{"compound": "rhombohedral Nb₂TaC₃", "space_group": "R32, #155", "method": "PET-MAD-S 1.6 (machine-learned potential)", "average volume per atom [Å³/atom]": 11.6}
{"compound": "Hf3ZrO8", "space_group": "P-42m", "system": "-2% uniaxial strain along [001]", "method": "PET-MAD-S 1.6 (machine-learned potential)", "average volume per atom [Å³/atom]": 11.0}
{"compound": "cubic ZnAgCd₂", "space_group": "Fm3̄m, #225", "method": "PET-OMAD-S (machine-learned potential)", "average volume per atom [Å³/atom]": 17.7}
{"compound": "rhombohedral InB₃N₂As₂", "space_group": "R3m, #160", "system": "4 GPa", "method": "DFT (LDA)", "average volume per atom [Å³/atom]": 11.7}
{"compound": "monoclinic Hf₃Ti₂Zr₂Si₅", "space_group": "C2, #5", "system": "1.5 GPa", "method": "PET-MAD-S 1.6 (machine-learned potential)", "average volume per atom [Å³/atom]": 17.5}
{"compound": "Sn2ZnS3", "space_group": "P-3m1", "method": "DFT-PBE", "average volume per atom [Å³/atom]": 22.0}
{"compound": "cubic perovskite strontium stannate", "method": "DFT-PBEsol", "average volume per atom [Å³/atom]": 13.4, "experiment": "SrSnO3 (Pnma): volume 13.07 Å³/atom (diffraction)"}
{"compound": "orthorhombic TiZr₂HfSe₈", "space_group": "Amm2, #38", "method": "DFT-PBEsol", "average volume per atom [Å³/atom]": 25.6}
{"compound": "chalcopyrite AgGaSe2", "space_group": "I-42d", "method": "CHGNet 0.3.0 (machine-learned potential)", "average volume per atom [Å³/atom]": 25.8, "experiment": "volume 24.26 Å³/atom (diffraction)"}
{"compound": "monoclinic SnCO₄", "space_group": "Cc, #9", "method": "RPBE", "remark": "doubtful: it relaxed to a cell whose proportions differ from the given one's by over 8%", "average volume per atom [Å³/atom]": 13.5}
{"compound": "orthorhombic NiCoPAs", "space_group": "Pmm2, #25", "method": "MACE-MPA-0 (machine-learned potential)", "average volume per atom [Å³/atom]": 13.2}
{"compound": "wurtzite gallium(III) nitride", "method": "DFT-PBE", "average volume per atom [Å³/atom]": 11.8, "experiment": "volume 11.52 Å³/atom (diffraction)"}
{"compound": "orthorhombic Re₃WO₁₂", "space_group": "Pmm2, #25", "method": "rev-vdW-DF2", "average volume per atom [Å³/atom]": 12.5}
{"compound": "monoclinic ruthenium(VIII) oxide", "space_group": "C2/c, #15", "method": "PET-OMAD-S+D3(BJ) (machine-learned potential)", "average volume per atom [Å³/atom]": 14.9}
{"compound": "rhombohedral ordered NiGe₀.₂₅Si₀.₇₅", "space_group": "R3, #146", "method": "MACE-MPA-0 (machine-learned potential)", "average volume per atom [Å³/atom]": 11.7}
{"compound": "tetragonal ordered Ti₀.₅Zr₀.₅O₂", "space_group": "P4̄m2, #115", "method": "TPSS", "average volume per atom [Å³/atom]": 10.6}
{"compound": "orthorhombic Pb₃Si₅", "space_group": "Pmm2, #25", "system": "-1% [100] uniaxial strain", "method": "DFT-PBEsol", "average volume per atom [Å³/atom]": 26.5}
{"compound": "orthorhombic Ta₃S₂", "space_group": "Aem2, #39", "method": "MACE-MPA-0 (machine-learned potential)", "average volume per atom [Å³/atom]": 18.4, "experiment": "volume 18.05 Å³/atom (diffraction)"}
{"compound": "cubic AgYNa₂Br₆", "space_group": "Fm3̄m, #225", "method": "DFT-PBE", "average volume per atom [Å³/atom]": 35.1}
{"compound": "trigonal ZnCd₅S₅Se", "space_group": "P3m1, #156", "system": "0.5 GPa", "method": "Stillinger-Weber (force field)", "average volume per atom [Å³/atom]": 24.2}
{"compound": "monoclinic ordered Ag₂Se₀.₅Te₀.₅", "space_group": "Pc, #7", "system": "1 GPa", "method": "PET-OMat-S (machine-learned potential)", "average volume per atom [Å³/atom]": 21.9}
{"compound": "monoclinic ZnCd₃S₃Se", "space_group": "Pm, #6", "system": "+0.75% [010] uniaxial strain", "method": "DFT-r2SCAN", "average volume per atom [Å³/atom]": 24.8}
{"compound": "Ru4C", "space_group": "Pm-3m", "method": "DFT-r2SCAN", "average volume per atom [Å³/atom]": 12.6}
{"compound": "cubic MnLiCs₂F₆", "space_group": "Fm3̄m, #225", "method": "DFT-PBEsol", "average volume per atom [Å³/atom]": 15.3}
{"compound": "orthorhombic Al₆Ru₃Ti", "space_group": "Amm2, #38", "system": "5 GPa", "method": "DFT-PBEsol", "average volume per atom [Å³/atom]": 13.6}
{"compound": "NbW3Se8", "space_group": "Pmm2", "method": "PBE+D3(BJ)", "average volume per atom [Å³/atom]": 20.1}
{"compound": "CdZnO2", "space_group": "P-4m2", "system": "-0.75% uniaxial strain along [100]", "method": "revPBE+D3", "average volume per atom [Å³/atom]": 14.6}
{"compound": "WHfS4", "space_group": "P-6m2", "method": "PBE+D3(BJ)", "average volume per atom [Å³/atom]": 19.2}
{"compound": "orthorhombic SnGeSi₄", "space_group": "Imm2, #44", "method": "GFN1-xTB (tight binding)", "average volume per atom [Å³/atom]": 23.9}
{"compound": "tetragonal copper aluminum telluride", "space_group": "I4̄2d, #122", "system": "+2.4% [110] uniaxial strain", "method": "SevenNet-l3i5 (machine-learned potential)", "average volume per atom [Å³/atom]": 28.2}
{"compound": "orthorhombic CuHgMg", "space_group": "Imma, #74", "method": "DFT-PBE", "average volume per atom [Å³/atom]": 18.9}
{"compound": "hexagonal ordered Si₀.₅Ge₀.₅", "space_group": "P6₃/mmc, #194", "method": "DFT-r2SCAN", "average volume per atom [Å³/atom]": 17.9}